Simulation summary

## Al6WMoTi4 (C2/m), +1.6% uniaxial strain along [010]
DFT-PBEsol results
average volume per atom: 15.5 Å³/atom

## Sn2In3 (P-3m1)
LDA (VWN) results
D(E) averaged from about 0.2 eV below to about 0.2 eV above E_F: 0.493 states/eV per atom

## Bi3Zn2Ba4P (Cm)
MACE-MPA-0 (machine-learned potential) results
average volume per atom: 36.1 Å³/atom

## Ni2La2ON3 (Fmmm)
GAM results
remark: doubtful: it includes the strain energy of another functional's geometry
E_form: -0.42 eV/atom

## Ga2ZnSe3Te (P1)
hybrid DFT (HSE06) results
calculated electronic band gap: 2.14 eV

## MoSi2-type Al2Os
PET-OMAD-S (machine-learned potential) results
average volume per atom: 13.8 Å³/atom

## PdCu (P3m1)
DFT (r2SCAN) results
resistivity–mean free path product in the basal plane: 6.725 10⁻¹⁶ Ω m²
ρ_0 × λ (∥ c): 14.01 10⁻¹⁶ Ω m²

## MoGa (Cmcm)
hybrid DFT (HSE06) results
E_form: 0.08 eV/atom

## stannite SnZnCu2Se4
PET-MAD-S 1.6 (machine-learned potential) results
average volume per atom: 23.2 Å³/atom
experimental value: volume = 22.93 Å³/atom (diffraction)

## Be3HgS2Se2 (Pmm2), +1.6% biaxial strain in the (001) plane
HISS results
calculated electronic band gap: 2.87 eV

## AlGaSc2N4 (I-4), +0.8% biaxial strain in the (001) plane
hybrid DFT (HSE06) results
calculated electronic band gap: 3.98 eV

## UK2O4 (I4/mmm)
HISS+SOC results
average volume per atom: 17.5 Å³/atom
experimental value: volume = 17.62 Å³/atom (diffraction)

## rhombohedral GaLaO3, at 10 GPa
DFT (r2SCAN) results
frequency of the lowest Γ-point optical mode (negative values denote imaginary frequencies): 37.36 cm^-1
lattice thermal conductivity at 300 K, averaged over x, y and z: 4.470 W/(m·K)
lattice thermal conductivity κ_⊥ (normal to c) at 300 K: 3.999 W/(m·K)
κ_L along the c axis at 300 K: 5.411 W/(m·K)
orientation-averaged phonon thermal conductivity at 300 K for isotopically pure material: 4.484 W/(m·K)

## ZnRh2Ta (I4/mmm)
M11-L results
D(E) averaged from about 0.2 eV below to about 0.2 eV above E_F: 0.296 states/eV per atom
mean Fermi speed: 6.942 10⁵ m/s

## IrTiSi2 (Pmc2_1)
DFT-PBEsol results
frequency of the lowest Γ-point optical mode (negative values denote imaginary frequencies): 83.48 cm^-1
e-ph coupling constant: 0.520
electronic mean free path at T = 300 K: 2.865 nm

## NbScO4 (I4_1/a)
DFT-PBEsol results
static dielectric constant κ: 39.0

## chalcopyrite CuInSe2 (I-42d)
DFT (LDA) results
frequency of the lowest Γ-point optical mode (negative values denote imaginary frequencies): 53.56 cm^-1

## KRbMg3GeP4 (P2), +1.2% uniaxial strain along [001]
DFT-PBEsol results
strain-induced change in total energy: 0.292 meV/atom
axial stress under uniaxial loading (tensile positive): 0.310 GPa

## CuPt2Ta (Pmmm)
hybrid DFT (HSE06) results
average volume per atom: 14.9 Å³/atom

## HgCd2ZnSe4 (Cm)
hybrid DFT (HSE06) results
conduction-band effective mass: 0.09 mₑ

## Hf6TeSe3 (Amm2)
rVV10 results
remark: without LO-TO splitting
ω_max(Γ): 196 cm^-1

## RhLa (P2_1/m)
DFT (r2SCAN) results
calculated electronic band gap: 0.00 eV

## ZnMg4S4Te (I-4)
DFT (LDA) results
hole effective mass (harmonic mean over directions): 0.573 mₑ
mixing energy relative to Zn5S4Te and Mg5S4Te in the I-4 structure: 22.11 meV/atom

## ZnFe3 (Pm-3m)
hybrid DFT (HSE06) results
total magnetic moment per atom: 2.20 Bohr magnetons per atom

## GaAl2InAs2Sb2 (Pm), -0.75% biaxial strain in the (010) plane
DFT (r2SCAN) results
strain-induced change in total energy: 1.210 meV/atom
average in-plane stress (tensile positive): -0.949 GPa

## AlGaTe3 (R3c)
PET-OMAD-S (machine-learned potential) results
remark: without LO-TO splitting
ω_max(Γ): 255 cm^-1

## Zn3S2Te (I-4m2), -0.5% uniaxial strain along [001]
DFT (r2SCAN) results
average lateral strain: 0.166 %

## Ag2MgGeO4 (I-4)
DFT-PBEsol results
frequency of the lowest Γ-point optical mode (negative values denote imaginary frequencies): 27.41 cm^-1

## SnMnLi2Se4 (I-4), +3% biaxial strain in the (001) plane
SCAN results
largest local magnetic moment (spin contribution): 4.399 μ_B

## Sn2CaTe3 (P-3m1)
DFT-PBEsol results
E_form: -0.71 eV/atom

## AlIr2Sn2 (P-3m1)
DFT (r2SCAN) results
D(E) averaged from about 0.2 eV below to about 0.2 eV above E_F: 0.233 states/eV per atom
free-carrier plasma energy averaged over all directions: 4.415 eV
Drude ħω_p (ab-plane component): 4.866 eV
Drude ħω_p (c-axis component): 3.335 eV
ρ_0λ averaged over transport directions: 20.88 10⁻¹⁶ Ω m²
resistivity–mean free path product in the basal plane: 17.50 10⁻¹⁶ Ω m²

## HgCu2GeTeS2Se (Cm)
PET-MAD-S 1.6 (machine-learned potential) results
E_form: -0.29 eV/atom